DFT results

When Al5 Cd1 [P2/m] is calculated with PET-OMAD-S (machine-learned potential), the lowest optical phonon frequency at Γ (imaginary shown as negative) is 77.92 cm-1. We ran MACE-MPA-0 (machine-learned potential) on a neutral vacant Sb site in cobalt antimony sulfide [P2₁3] (24-atom host supercell, chemical potentials taken from the elemental phases) and found that its energy of formation is 2.36 eV. When Si substituting for Al in Cu2GaAlS4 [I-4] (1 in 4) is calculated with PBE, the cell parameter a is 5.362 angstrom, the lattice constant c is 10.63 angstrom, the average of the 4 shortest interatomic distances from the doping site is 2.306 angstrom and the per-atom volume change ΔV/V0 is 0.608 %. We ran MACE-MPA-0 (machine-learned potential) on a Sb-on-Ge substitution (site 1 of 2) in ordered Ge₂.₅Si₀.₅N₄ [I-4] (sublattice concentration 1/10) and found that its ΔE_sub is 2.14 eV. When an As-on-Si substitution (site 5 of 5) in ordered Sn₀.₂₅Ge₀.₁₂₅Si₀.₆₂₅ [R3m] (sublattice concentration 1/20) is calculated with PBEsol (remark: doubtful: it includes the strain energy of another functional's geometry), the ΔE_sub is 0.23 eV. When Sb4Se3Te3 [C2/m] is calculated with SevenNet-0 (machine-learned potential), the mean atomic volume is 31.8 Å³ per atom. We ran PBE+U on O8 Ti1 V3 [P2/m] and found that its density of states within about 0.4 eV of the Fermi energy is 0.032 states/eV per atom, its near-EF spin polarization is 96.33 % and its maximum local spin moment is 1.049 μ_B. When a Zn-on-In substitution in ordered In₀.₅Al₀.₅Sb [P3m1] (x_Zn = 11.1%) is calculated with r2SCAN, the cell parameter a is 4.456 angstrom, the lattice constant c is 7.390 angstrom, the average of the 4 shortest interatomic distances from the doping site is 2.637 angstrom and the per-atom volume change ΔV/V0 is -1.524 %. When the (11-20) surface of YAlO3 [R-3c] (5.3 Å film) is calculated with PBEsol, the electron affinity χ is 2.34 eV. We ran HSE06 on the (1 1 0) aluminum antimonide surface [F-43m] (d_slab = 10.9 Å) and found that its electron affinity χ is 4.18 eV. Experiment gives the (110) surface of AlSb (F-43m) an electron affinity of 3.65 eV (single crystal, (110) face, photoelectric threshold minus gap). When the (0 1 0) ordered Hf₀.₅Zr₀.₅Si surface [Pmc2₁] (d_slab = 15.7 Å) is calculated with r2SCAN, the E_vac − EF is 3.90 eV. We ran HSE06 on Bi1 O6 Ru2 Ti1 [R3] and found that its maximum local spin moment is 0.701 μ_B. When Bi2 Sb2 Se3 Te3 [P1] is calculated with PBE+D3(BJ), the cell parameter a is 4.206 angstrom, the cell length b is 7.282 angstrom and the lattice constant c is 10.02 angstrom. When the (10-10) wurtzite silicon carbide surface (10.6 Å slab, dangling bonds saturated with H) is calculated with PBEsol (remark: doubtful: it includes the strain energy of another functional's geometry), the surface energy referenced to the bulk and molecular H₂ is 0.000 J/m2. When the (0 0 1) Ag2 Ni3 Sn2 surface [C2/m] (d_slab = 10.2 Å) is calculated with PET-OMat-S (machine-learned potential), the γ_surf is 1.01 J/m2. We ran LDA on a sheet of ScSbSe2Te [R3m] (1 layer) and found that its calculated direct band gap is 0.541 eV. When the (1 0 0) Ag3 In1 surface [C2/m] (d_slab = 15.1 Å) is calculated with r2SCAN, the E_vac − EF is 4.25 eV. When α-cesium chloride is calculated with PBE+D3(BJ), the mean atomic volume is 35.6 Å³ per atom. In experiments on CsCl (Pm-3m), the volume is 34.84 Å³/atom (diffraction). We ran AM05 on a neutral native S interstitial in Cd2 Mg1 S3 Te1 Zn1 [Pm] (32-atom host supercell, chemical potentials taken from the elemental phases) (remark: doubtful: it includes the strain energy of another functional's geometry) and found that its energy of formation is 1.29 eV. When the (0001) surface of LiAg2 [P-3m1] (20.5 Å film) is calculated with PBEsol, the E_vac − EF is 4.13 eV. When a K-on-Ba substitution in Ba2 Bi1 O6 Ta1 [R-3] (sublattice concentration 1/6) is calculated with PBEsol, the calculated largest eigenvalue gap in the neighborhood of the Fermi level is 2.576 eV and the calculated E_gap (HOMO-LUMO) is 0.000 eV. Measurements on Ba2 Bi1 O6 Ta1 (R-3) find a band gap of 3.2 eV (film, 40 nm, optical absorption). We ran PBE on a neutral Sb-on-In antisite (site 6 of 6) in In6P3AsSb2 [P3m1] (36-atom cell) and found that its mean outward displacement of first-shell atoms from the defect site is 0.113 angstrom and its maximum host-atom displacement is 0.166 angstrom. When a two-dimensional (2D) nanosheet of Bi1 S3 Sb1 [P2₁/m] (thickness 1 layer) is calculated with r2SCAN, the VBM depth below vacuum is 6.09 eV. We ran r2SCAN on a (100)-oriented film of ordered Mg₀.₈Zn₀.₂O (approximately 13 Å thick, {211} in cubic notation, with tin replacing the outermost magnesium) and found that its VBM depth below vacuum is 5.41 eV. When the (0 0 1) B1 lead selenide surface (d_slab = 9.3 Å) is calculated with optB88-vdW, the γ_surf is 0.39 J/m2. When Si on a lattice site in a sheet of carbon (biaxially strained in plane by +3.2%, doped at 1 in 32) is calculated with LDA, the ΔE_sub is 2.26 eV. We ran WC on Si substituting for As (site 2 of 3) in Ga5AlP3As3 [Pm] (1 in 6) (remark: doubtful: it includes the strain energy of another functional's geometry) and found that its ΔE_sub is 1.60 eV. When neutral Cu at an interstitial site in Bi2 Ge1 Te4 [R-3m] (28 atoms/cell) is calculated with optB88-vdW, the calculated largest eigenvalue gap in the neighborhood of the Fermi level is 0.353 eV and the calculated E_gap (HOMO-LUMO) is 0.000 eV. In experiments on undoped Bi2 Ge1 Te4 (R-3m), the band gap is 0.18 eV. We ran PBEsol on neutral O at an interstitial site in Ge1 Si2 Sn3 [P3m1] (24 atoms/cell) and found that its maximum host-atom displacement is 0.518 angstrom. We ran PBE on the (100) surface of Ag3Sb [Pmmn] (9.8 Å film) and found that its γ_surf is 0.47 J/m2. When Co1 Mo2 [I4/mcm] is calculated with PBEsol, the C33 is 469.1 GPa and the C44 is 133.2 GPa. We ran PBE on the (11-20) surface of rhombohedral CsGeBr3 [R3m] (8.0 Å film) and found that its VBM depth below vacuum is 5.80 eV.